First-principles data

NiTa2Se6 [C2/m, #12] (under 0.5 GPa) was studied in rVV10, where its average volume per atom equals 22.3 Å³/atom.

Within MS-PBEl, MgGe2I6 [C2/m, #12] is found to have a hole effective mass (harmonic mean over directions) of 0.934 mₑ.

PdCu4 [P42/m] (+1.2% biaxial strain in the (001) plane) was studied in v2-sregTM, where its density of states within about 0.4 eV of the Fermi energy equals 0.314 states/eV per atom.

HgI (mercurous iodide) [I4/mmm, #139] (under 1 GPa) was studied in HSE06+D3, where its calculated minimum direct band gap equals 2.600 eV and its hole effective mass (harmonic mean over directions) equals 0.490 mₑ.

Within r2SCAN meta-GGA, HgZn4SeTe4 [Cm, #8] is found to have a hole effective mass (harmonic mean over directions) of 0.410 mₑ.

CaLaInSn [Amm2, #38] was studied in AM05 (remark: doubtful: it includes the strain energy of another functional's geometry), where its formation energy equals -0.62 eV/atom.

Within optB88-vdW, Pb2CdSnTe4 [Cmmm] (remark: doubtful: it includes the strain energy of another functional's geometry) is found to have a formation energy of -0.36 eV/atom.

CoAl2SO8 [Cmmm] (+1.6% biaxial strain in the (001) plane) was studied in r²SCAN-L, where its magnetic moment per atom equals 0.08 Bohr magnetons per atom.

KNbO3 (potassium niobate) [Pm-3m, #221] (+3% [001] uniaxial strain) was studied in PET-OMAD-S (machine-learned potential), where its strain energy E_s equals 11.92 meV per atom and its uniaxial tensile stress (negative in compression) equals 9.657 GPa.

RhPtAl2 [P4/mmm] was studied in LAK, where its density of states within about 0.2 eV of the Fermi energy equals 0.252 states/eV per atom and its average Fermi velocity equals 8.647 10⁵ m/s.

Within r²SCAN-L, MnAl2Pb [P63/mmc, #194] (remark: doubtful: it includes the strain energy of another functional's geometry) is found to have a formation energy of 0.28 eV/atom.

C2Cl2FNS [P212121, #19] ((001) in-plane biaxial strain of +2.4%) was studied in r²SCAN+rVV10, where its average volume per atom equals 19.7 Å³/atom. Experimentally, unstrained C2Cl2FNS (P212121) has a volume of 20.56 Å³/atom (193 K, diffraction).